{"formula": "NaO3", "sg": "P21", "xc": "MACE-MPA-0 (machine-learned potential)", "V/N [Å^3/atom]": 15, "observed": "NaO3 (Imm2): volume 13.33 Å³/atom (diffraction)"}
{"formula": "AlCu₂Ru", "sg": "#47", "xc": "HSE06", "calculated E_gap [eV]": 0.0}
{"formula": "In4AsPSb2", "sg": "I-4", "case": "-1% uniaxial strain along [001]", "xc": "LDA", "strain energy E_s [meV/atom]": 0.433, "uniaxial stress (tension positive) [GPa]": -0.443}
{"formula": "Zn₃Hg₂MgTe₆", "sg": "#156", "case": "under uniaxial strain of -2.4% in the [0001] direction", "xc": "r²SCAN", "V/N [Å^3/atom]": 31}
{"formula": "CuPd₂Y₃", "sg": "#123", "xc": "PBEsol", "D(E) averaged from about 0.2 eV below to about 0.2 eV above E_F [states/eV per atom]": 0.606, "Voigt–Reuss–Hill shear modulus [GPa]": 34.05, "Hill-averaged Young's modulus [GPa]": 90.89, "elastic tensor component C11 [GPa]": 130.5, "elastic tensor component C12 [GPa]": 79.31, "elastic tensor component C13 [GPa]": 65.45}
{"formula": "K3HCl2", "sg": "P-3m1", "xc": "PBEsol", "V/N [Å^3/atom]": 28}
{"formula": "In₂AuTi", "sg": "#123", "case": "under uniaxial strain of -3.6% in the [001] direction", "xc": "MS2", "V/N [Å^3/atom]": 19}
{"formula": "Ta2CSi", "sg": "Pmn21", "xc": "MACE-MPA-0 (machine-learned potential)", "Voigt–Reuss–Hill shear modulus [GPa]": 88.34, "Hill-averaged Young's modulus [GPa]": 231.6, "Voigt-Reuss-Hill Poisson ratio ν_VRH": 0.310, "longitudinal acoustic velocity (polycrystalline average) [km s⁻¹]": 5.214, "transverse wave speed c_T in a polycrystalline solid [km s⁻¹]": 2.733, "Debye characteristic temperature from elastic data [K]": 376.6}
{"formula": "BiZnTe", "sg": "#31", "case": "in the NiBiTe lattice", "xc": "r²SCAN", "lowest optical-branch frequency at the BZ center (negative for an imaginary mode) [1/cm]": 29.24}
{"formula": "Hf2TiSe6", "sg": "R-3", "case": "+3% biaxial strain in the (0001) plane, other dimensions held", "xc": "r2SCAN+D3(BJ)", "lowest optical-branch frequency at the BZ center (negative for an imaginary mode) [1/cm]": 53.95}
{"formula": "AgCuCdSnSeS3", "sg": "P1", "case": "-3% biaxial strain in the (010) plane", "xc": "HSE06", "calculated E_gap [eV]": 1.1}
{"formula": "Zn₃HgSeTe₃", "sg": "#38", "xc": "PBEsol", "V/N [Å^3/atom]": 28}
{"formula": "tetragonal PtS", "case": "-4.5% (100) biaxial strain, out-of-plane dimension fixed", "xc": "r²SCAN", "lowest optical-branch frequency at the BZ center (negative for an imaginary mode) [1/cm]": 111.7}
{"formula": "RhPdFeGe", "sg": "#216", "xc": "HSE06", "V/N [Å^3/atom]": 14}
{"formula": "C49 ZrSi₂", "case": "P = 9 GPa", "xc": "r²SCAN", "D(E) averaged from about 0.2 eV below to about 0.2 eV above E_F [states/eV per atom]": 0.189}
{"formula": "GaBAsSb", "sg": "#24", "xc": "HSE06", "calculated E_gap [eV]": 0.9}
{"formula": "MnNaSb", "sg": "#129", "xc": "PBEsol", "V/N [Å^3/atom]": 25}
{"formula": "Zn₃CdMgTe₅", "sg": "#160", "xc": "PET-OMat-S+D3(BJ) (machine-learned potential)", "Voigt–Reuss–Hill shear modulus [GPa]": 16.06, "Hill-averaged Young's modulus [GPa]": 42.85, "elastic tensor component C11 [GPa]": 67.59, "elastic tensor component C12 [GPa]": 30.76, "elastic tensor component C13 [GPa]": 27.77, "elastic tensor component C33 [GPa]": 79.11}
{"formula": "NiPt₂Hf", "sg": "#123", "xc": "r²SCAN", "lowest optical-branch frequency at the BZ center (negative for an imaginary mode) [1/cm]": 102.2, "phonon-limited in-plane resistivity ρ_ab at 300 K [μΩ cm]": 9.893, "ρ_c (phonon-limited, 300 K) [μΩ cm]": 8.638, "λ_e-ph": 0.043, "electronic MFP λ_e (T = 300 K) [nm]": 82.29}
{"formula": "Bi₂PbS₄", "sg": "#166", "xc": "rVV10", "remark": "without LO-TO splitting", "highest optical phonon frequency at Γ [1/cm]": 243}
{"formula": "Mn₂ZrO₆", "sg": "#162", "xc": "PBEsol", "remark": "not the ground state; doubtful", "electron effective mass [mₑ]": 2.48}
{"formula": "AlIn₂", "sg": "#123", "xc": "PBEsol", "lowest optical-branch frequency at the BZ center (negative for an imaginary mode) [1/cm]": 35.93}
{"formula": "GaCuBaGe₂", "sg": "#119", "case": "in the BaAgGaGe₂ lattice", "xc": "PBEsol", "product of resistivity and electron mean free path along the c direction [10⁻¹⁶ Ω m²]": 35.48}
{"formula": "CsSrGaCl6", "sg": "P312", "xc": "PBEsol", "calculated E_gap [eV]": 3.7}
{"formula": "AgIn2PSe2", "sg": "I-4m2", "xc": "LDA", "formation enthalpy [eV/atom]": -0.3}
{"formula": "Rb2NbSeCl5", "sg": "I4mm", "case": "at 6 GPa", "xc": "PET-MAD-S 1.6 (machine-learned potential)", "V/N [Å^3/atom]": 24}
{"formula": "PtNi", "sg": "R-3m", "case": "+1% biaxial strain in the (11-20) plane", "xc": "SevenNet-l3i5 (machine-learned potential)", "strain energy E_s [meV/atom]": 2.871, "average in-plane stress (tensile positive) [GPa]": 3.385}
{"formula": "Mn₂ScSi₂", "sg": "#139", "case": "in the DyMn₂Si₂ lattice", "xc": "r²SCAN", "remark": "doubtful", "lowest optical-branch frequency at the BZ center (negative for an imaginary mode) [1/cm]": 168.2}
{"formula": "Pb₄MgS₄Se", "sg": "#12", "xc": "PBEsol", "formation enthalpy [eV/atom]": -0.7}
{"formula": "B1 MgTe", "xc": "PBEsol", "remark": "doubtful: two programs disagree under PBEsol", "average lattice thermal conductivity at 300 K [W/(m·K)]": 6.013, "orientation-averaged phonon thermal conductivity at 300 K for isotopically pure material [W/(m·K)]": 6.143}
{"formula": "AgPtZn₂", "sg": "#123", "xc": "PET-MAD-S 1.6 (machine-learned potential)", "V/N [Å^3/atom]": 15}
{"formula": "PbFe₃Si₂", "sg": "#187", "xc": "MACE-MPA-0 (machine-learned potential)", "formation enthalpy [eV/atom]": 0.1}